First-principles data

GGA-PBEsol predicts that SrCuAsF (P4/nmm, No. 129) ([100]–[001] shear strain: +2.25%) has a lowest optical phonon at the zone centre (negative if imaginary) of 57.32 cm⁻¹.
GGA-PBEsol predicts that Ta₂RhCu (P4/mmm, No. 123) has a density of states within about 0.2 eV of the Fermi level of 0.970 states/eV per atom, a mean Fermi velocity of 3.961 10⁵ m/s, a Drude plasma energy (mean over directions) of 6.290 eV, a Drude plasma energy (in the basal plane) of 6.584 eV, a Drude plasma energy (along c) of 5.657 eV and a resistivity times mean free path, ρλ (mean over directions) of 6.480 10⁻¹⁶ Ω m².
GGA-PBEsol gives BaSr2Al2MoO9 (P-3m1) a formation energy of -2.9 eV/atom.
GGA-PBEsol predicts that NiWO₄ (P-1, No. 2) (remark: not the ground state; doubtful: it relaxed to a cell whose proportions differ from the given one's by over 8%) has a lowest optical phonon at the zone centre (negative if imaginary) of 97.51 cm⁻¹.
GGA-PBEsol gives AgAu₂TlTiS₄ (P-42m, No. 111) a transverse speed of sound in a polycrystal of 1.156 km/s and an elastic Debye temperature of 135.1 K.
DFT-LDA gives RbAuSe₂O₈ (P-1, No. 2) a volume of 15 Å³/atom. When RbAuSe2O8 (C2/m) is measured, the volume is 15.55 Å³/atom (diffraction).
HSE03 gives V₄Pd (Fmmm, No. 69) a volume of 13 Å³/atom.
HSE06 hybrid DFT gives InAl₇N₅P₃ (Pm, No. 6) a hole mass (harmonic mean over directions) of 0.470 m_e.
HSE06 hybrid DFT predicts that TiTe₂ (P6₃/mmc, No. 194) has a density of states within about 0.2 eV of the Fermi level of 0.233 states/eV per atom.
vdW-DF-cx gives NaMgZnBO3Br2 (R3) a calculated band gap of 4.1 eV.
GGA-PBEsol gives Ni₇Ag (Fm-3m, No. 225) a volume of 11 Å³/atom.
HSE06 hybrid DFT gives HgZn₃SSe₃ (P3m1, No. 156) a density of 5.803 g/cm³, a mean distance to the nearest neighbour of 2.454 Å, a lattice constant a of 4.051 Å, a lattice constant c of 13.40 Å and a mean distance from the Hg site to its 4 nearest neighbours of 2.618 Å.
MACE-MPA-0 (machine-learned potential) gives CdY₂Ag (P4/mmm, No. 123) ((001) biaxial strain, ε = +1.2%) an energy relative to the unstrained cell of 1.619 meV/atom and a mean in-plane stress, positive in tension of 0.862 GPa.
GGA-PBEsol predicts that In4Ga2Sb5As (P3m1) has a bulk modulus of 47 GPa.
GGA-PBEsol predicts that Sc₂MoC₂ (C2/c, No. 15) has a bulk modulus of 153 GPa.
MS2 gives L12 NbRu₃ (Pm-3m, No. 221) a density of states within about 0.2 eV of the Fermi level of 1.083 states/eV per atom and a mean Fermi velocity of 5.018 10⁵ m/s.